NpAu2Ge2 in Fmmm; DFT (r2SCAN) (remark: not the ground state); cell volume per atom 20 A^3/atom
SnGe2SiTe5S3 in P1; DFT (r2SCAN); cell volume per atom 32 A^3/atom
MgCrAlO4 in Imma, #74; rigid-ion Morse (force field); cell volume per atom 10 A^3/atom
Ta5Nb3N6 in C2/m, #12; DFT (PBEsol); cell volume per atom 12 A^3/atom
ZrPtPd2 in P4/mmm, #123; EAM (force field); cell volume per atom 17 A^3/atom
BaMgSnAs2 in Cmc21; DFT (PBEsol); cell volume per atom 27 A^3/atom
Ta2MoCo in P4/mmm, #123; DFT (PBEsol); cell volume per atom 15 A^3/atom
In2PSb in C2, #5; DFT (r2SCAN); cell volume per atom 30 A^3/atom
Ti4Co2Al5 in P2/m, #10; HSEsol; cell volume per atom 15 A^3/atom
Sr2AgGa in P4/mmm; PET-OMat-S (machine-learned potential); cell volume per atom 30 A^3/atom
CsCl-type ScAg; DFT (r2SCAN); cell volume per atom 20 A^3/atom; vs measured: volume = 19.86 Å³/atom (diffraction)
In4Bi3Sb in I4mm, #107; OFR2; cell volume per atom 29 A^3/atom
CsBH4 in F-43m; PET-OMAD-S (machine-learned potential); cell volume per atom 16 A^3/atom
Mn3ReAl2 in Amm2, #38; DFT (PBEsol) (remark: doubtful: it relaxed to a cell whose proportions differ from the given one's by over 8%); cell volume per atom 12 A^3/atom
LiLaAg2P2 in P-3m1, #164; DFT (PBEsol); cell volume per atom 18 A^3/atom
BaYPt2P2 in P-3m1; DFT (PBEsol); cell volume per atom 21 A^3/atom
Sr3Mg2Cd2La in I4mm; PET-MAD-S 1.6 (machine-learned potential); cell volume per atom 33 A^3/atom
NiTi2O5 in Cmcm; SevenNet-l3i5 (machine-learned potential); cell volume per atom 12 A^3/atom
TaNb2Mo5 in Fmmm, #69; hybrid DFT (HSE06); cell volume per atom 16 A^3/atom
Sr2Au3Al6 in P-62m, #189; DFT (r2SCAN); cell volume per atom 21 A^3/atom
SrMn2SiGe in Cmcm, #63; DFT (PBEsol) (remark: doubtful: it relaxed to a cell whose proportions differ from the given one's by over 8%); cell volume per atom 18 A^3/atom
BaAuIn2Si in Fmm2, #42; DFT (PBEsol); cell volume per atom 24 A^3/atom
LaPt2Au2 in Immm; PET-MAD-S 1.6 (machine-learned potential) (remark: doubtful: it relaxed to a cell whose proportions differ from the given one's by over 8%); cell volume per atom 20 A^3/atom
CdZn3Se2Te2 in Cm, #8; hybrid DFT (HSE06); cell volume per atom 27 A^3/atom
Ru2CoCuAl4 in P4mm, #99; PET-OMat-S (machine-learned potential); cell volume per atom 13 A^3/atom
Ca2In2Bi3 in C2/m, #12; DFT (PBEsol); cell volume per atom 32 A^3/atom
VSeSN3Cl2 in P-1, #2; r²SCAN+D3(BJ); cell volume per atom 19 A^3/atom
Ti4O5 in I4/m, #87; DFT (PBEsol); cell volume per atom 10 A^3/atom
BaCaAu2Sb2 in C2/m, #12; DFT (r2SCAN); cell volume per atom 28 A^3/atom
BaLa2Se3 in P-3m1; DFT (r2SCAN); cell volume per atom 31 A^3/atom
Ag4SiGeTe6 in Cm, #8; DFT (PBEsol); cell volume per atom 30 A^3/atom
Mg3Y2Au4 in P-3m1, #164; PET-OMat-S (machine-learned potential); cell volume per atom 21 A^3/atom